First-principles data

## Sr2HgP2 in Ibam
PBE+D3 results
cell volume per atom: 27 Å³/atom

## tetragonal Ni6Fe5Mn in P4/mmm
PBE results
near-Fermi-level density of states (DOS, window half-width ≈ 0.4 eV): 0.845 states/eV per atom
spin polarization near the Fermi level: -11.38 %
largest local spin magnetic moment μ_spin: 2.629 Bohr magnetons

## tetragonal CrK3F7 in P4/mbm, moments aligned ferromagnetically
PBEsol results
remark: doubtful: it includes the strain energy of another functional's geometry
E_f: -2.7 eV atom⁻¹

## monoclinic MoSeTe in Pm, biaxial ε_∥ = +0.8%, (001) plane
rev-vdW-DF2 results
electron effective mass m*: 0.79 mₑ

## Ag9Au5 in P3m1
PBE results
near-Fermi-level density of states (DOS, window half-width ≈ 0.4 eV): 0.274 states/eV per atom

## tetragonal CaLiSb in P4/nmm
WC results
C13: 25.40 GPa
C33: 51.82 GPa
C44: 31.34 GPa
polycrystalline Poisson's ratio ν (Hill average): 0.204
longitudinal wave velocity of the polycrystalline aggregate: 4.509 km/s
transverse elastic wave velocity in the polycrystal: 2.749 km/s

## FeCoB2 in P21/m, -3% biaxial strain in the (100) plane, other dimensions held
PBEsol results
average nearest-neighbour interatomic distance: 1.916 Å
smallest first-neighbour distance of cobalt: 2.038 Å
longest Co bond length in the first coordination shell: 2.100 Å

## Nb2AsP in Imm2, +2% biaxial strain in the (001) plane
TPSS results
remark: doubtful
near-Fermi-level density of states (DOS, window half-width ≈ 0.2 eV): 0.178 states/eV per atom

## trigonal Al2Hf4CN in P-3m1, biaxial ε_∥ = +0.5%, (0001) plane
r2SCAN results
near-Fermi-level density of states (DOS, window half-width ≈ 0.2 eV): 0.340 states/eV per atom

## monoclinic AlIn6As7 in Cm, uniaxially strained by +1.6% along [100], zero transverse strain
PBEsol results
computed E_g: 0.0 eV

## BaSrTi2O6 in Amm2, +2.4% biaxial strain in the (001) plane
HSE06 results
computed smallest valence-to-conduction band gap at the same k-point: 3.772 eV
lab value: BaSrTi2O6 (alloy, Pm-3m): smallest direct gap 3.96 eV (film, optical transmittance)

## cubic BiZrBaNaO6 in F-43m
PBE results
cell length a: 8.389 Å
crystal density: 6.262 g/cm^3
average nearest-neighbour interatomic distance: 2.263 Å
smallest first-neighbour distance of barium: 2.966 Å
longest Ba bond length in the first coordination shell: 2.966 Å

## FeSi-type CoSi, biaxial ε_∥ = -1%, (001) plane
PW91 results
strain energy: 2.888 meV atom⁻¹
average in-plane stress (tensile positive): -4.027 GPa

## trigonal MoCr2ZrN4 in P-3m1, P3m1 site ordering, fraction of unlike pairs = 25%
PBEsol results
remark: doubtful: the run may have ended in a false, metastable or unconverged electronic or spin state
near-Fermi-level density of states (DOS, window half-width ≈ 0.4 eV): 0.615 states/eV per atom
relative energy vs. the P3m1 ordering with 12% heteroatomic pairs: 13.93 meV atom⁻¹

## orthorhombic ReMoNb2S8 in Pmm2, uniaxially strained by +1.6% along [100], zero transverse strain
LDA results
computed E_g: 0.0 eV

## tetragonal TaLaO4 in P-4m2, 4.5 GPa
HSE06@PBE results
computed smallest valence-to-conduction band gap at the same k-point: 4.278 eV